Cd4S2SeTe (P-4m2, no. 115) by r²SCAN => cell volume per atom 28.6 A^3/atom
Mg2HgSnSe4 (Pmm2) by r²SCAN => cell volume per atom 23.1 A^3/atom
Cu4Ag3Sn3 (P3m1) by SevenNet-l3i5 (machine-learned potential) => cell volume per atom 19.4 A^3/atom
HfTaNbN3 (P3m1, no. 156) by PET-OMat-S (machine-learned potential) => cell volume per atom 11.2 A^3/atom
hcp copper by PET-OMat-S (machine-learned potential) => cell volume per atom 11.8 A^3/atom [observed: Cu (Fm-3m): volume = 11.81 Å³/atom (diffraction)]
HfAu5Zn4 (P4/mmm, no. 123), -1% biaxial strain in the (001) plane by PBEsol => cell volume per atom 15.9 A^3/atom
Sr4In2Zn6Sn3Ge5 (Fmm2, no. 42), -1.5% biaxial strain in the (001) plane by HSE06 => cell volume per atom 22.9 A^3/atom
8H-zinc sulfide, started as P63mc by PBEsol+D3(BJ) => cell volume per atom 18.7 A^3/atom [observed: volume = 19.71 Å³/atom (8-layer polytype, diffraction)]
Y6ScGaN8 (P2/m, no. 10), -3% biaxial strain in the (001) plane by r²SCAN => cell volume per atom 13.0 A^3/atom
Zr2CoGe2 (C2/m) by MACE-MPA-0 (machine-learned potential) => cell volume per atom 17.0 A^3/atom
Ba6CdAu (I4/mmm, no. 139) by PET-MAD-S 1.6 (machine-learned potential) => cell volume per atom 48.3 A^3/atom
LiRhNiGa (F-43m, no. 216) by LDA => cell volume per atom 11.5 A^3/atom